Simulation summary

Formula, Space group, Case, Theory, Remark, Result, observed
W2AlN3, P3m1, -, DFT (PBE), -, V/N 11.5 Å3/atom, -
CdSnSbBi, "R3m, no. 160", -, DFT (PBE), -, V/N 30.8 Å3/atom, -
ordered In0.5Ga0.5Sb, "P3m1, no. 156", on the lattice of InAlSb2, DFT (PBEsol), -, G_VRH 23.91 GPa; isotropic Young's modulus in the Voigt–Reuss–Hill (VRH) scheme 60.77 GPa; C11 77.47 GPa; C12 29.78 GPa; C13 21.96 GPa; C33 95.44 GPa, -
RbAgF3, Pm-3m, "+1% uniaxial strain along [111], other dimensions held", SevenNet-0 (machine-learned potential), without LO-TO splitting, highest-frequency Γ mode without LO–TO splitting 320 cm^-1, "unstrained RbAgF3 (tetragonal distorted perovskite, I4/mcm): highest zone-centre phonon = 477 cm⁻¹ (powder, 300 K, Raman)"
NbBiCs4Br12, "R-3m, no. 166", -, DFT (r2SCAN), -, V/N 37.9 Å3/atom, -
NbZrSi2, "Pmmm, no. 47", at 2.5 GPa, DFT (PBEsol), -, lowest optical-branch frequency at the BZ center (negative for an imaginary mode) 44.58 cm^-1, -
ZnSnSSe, "R3m, no. 160", -, GLLB-SC, -, CBM effective mass 0.52 m0, -
TaFe2, P63/mmc, -, DFT (PBE), -, magnetic moment 0.71 μB per atom, -
ordered CdS0.6Se0.2Te0.2, "Imm2, no. 44", -, DFT (PBE), -, CBM effective mass 0.07 m0, -
Sn2ZrS5Se, -, 2D form, DFT (PBE), -, VBM depth below vacuum 6.55 eV, -
ordered Ge0.5Si2.5N4, "Pm, no. 6", +2% biaxial strain in the (001) plane, DFT (r2SCAN), doubtful, elastic strain energy 12.53 meV per atom, -
Nb3SnPb2O9, "P4/mmm, no. 123", +1.5% shear strain between [001] and [100], PET-MAD-S 1.6 (machine-learned potential), -, elastic strain energy 0.478 meV per atom; shearing stress 0.732 GPa, -
InGaTeSe, P2/m, +1.6% uniaxial strain along [001], DFT (r2SCAN), -, V/N 26.0 Å3/atom, -
AlGa2BAs4, "Pm, no. 6", "+1.5% uniaxial strain along [100], other dimensions held", DFT (PBE), -, reciprocal of the direction-averaged inverse hole effective mass 0.109 m0; elastic strain energy 1.807 meV per atom; stress along the uniaxial loading direction (positive for tension) 1.901 GPa, -
BiSnPdAu, "P3m1, no. 156", -, DFT (PBEsol), -, "N(E) within ~0.2 eV of E_F 0.421 states/eV per atom; intraband plasma frequency ω_p (isotropic average) 6.812 eV; ħω_p,ab 7.223 eV; c-axis unscreened plasma energy 5.905 eV; (ρλ)_avg over directions 10.88 10⁻¹⁶ Ω m²; in-plane ρλ product 9.696 10⁻¹⁶ Ω m²", -
Ga2AlP3, P3m1, -, DFT (PBE), -, enthalpy of formation -0.49 eV per atom, -
Mo3TiSe4Te4, -, "2D form, on the lattice of Hf3TiSe4Te4", DFT (PBE), doubtful, VBM depth below vacuum 5.11 eV, -
WHfS2Se2, -, 2D form, WC, -, WF 5.09 eV, -
ScV6Sn6, P6/mmm, -, DFT (PBE), -, unit-cell parameter a 5.466 Å; lattice parameter c 9.247 Å, "a = 5.474, c = 9.199 Å (single crystal, 295 K, single-crystal X-ray diffraction)"
cubic cesium tin bromide, -, -0.5% biaxial strain in the (110) plane, DFT (r2SCAN), -, V/N 39.7 Å3/atom, -
HfN, P63mc, -, DFT (PBE), -, enthalpy of formation -1.22 eV per atom, "HfN (B1, Fm-3m): formation enthalpy = -88.2 kcal/mol (298 K)"
ZnAgYP2, "P3m1, no. 156", on the lattice of LaAgZnP2, HSE06@PBE, -, computed bandgap 1.19 eV, -
SnGe7, Cm, +1% biaxial strain in the (001) plane, DFT (PBEsol), -, d_max from Sn to its first coordination shell 2.645 Å; relative change in the (001) interplanar spacing -0.673 %, -
MgSn5O6, "P4mm, no. 99", +1.6% biaxial strain in the (001) plane, r2SCAN+D3(BJ), -, computed bandgap 0.81 eV, -
SnGeSi14, P-4m2, -, PW91, -, computed E_g (direct) 0.331 eV, -
InGaO3, R-3, -, PBE0@PBE, -, computed E_g (direct) 3.874 eV, "InGaO3 (β-Ga2O3 type, C2/m): band gap = 3.3 eV (approximate)"
MoWTaN3, "R3, no. 146", -, PET-MAD-S 1.6 (machine-learned potential), -, C44 123.2 GPa; Poisson's ratio from the Hill-averaged bulk and shear moduli 0.287; longitudinal sound velocity v_l (polycrystalline) 5.929 km/s; v_t (polycrystal) 3.242 km/s; θ_D from elastic constants 494.1 K, -
vanadium dioxyfluoride (VO2F), "P4/mmm, no. 123", -, DFT (PBEsol), -, N(E) within ~0.2 eV of E_F 0.297 states/eV per atom; average Fermi velocity 3.038 10⁵ m/s, -
ordered W0.5Mo0.5N, "Cc, no. 9", -3% biaxial strain in the (001) plane, DFT (r2SCAN), -, unit-cell parameter a 5.568 Å; unit cell dimension b 9.738 Å; lattice parameter c 5.787 Å; crystallographic density D_x 13.03 g/cm3; average distance from each atom to its closest neighbor 2.143 Å; distance from nitrogen to the closest atom in its first coordination shell 2.130 Å, -
GeSiO4, Pmn21, -, DFT (PBEsol), -, reciprocal of the direction-averaged inverse hole effective mass 1.271 m0, -
Ti4NbN5, "R-3m, no. 166", -, DFT (PBEsol), -, enthalpy of formation -1.78 eV per atom, -
Ruddlesden–Popper Nb2SrLi2O7, "Cmcm, no. 63", -0.75% biaxial strain in the (001) plane, PET-OMat-S (machine-learned potential), -, elastic strain energy 0.792 meV per atom; average in-plane stress (tensile positive) -1.460 GPa, -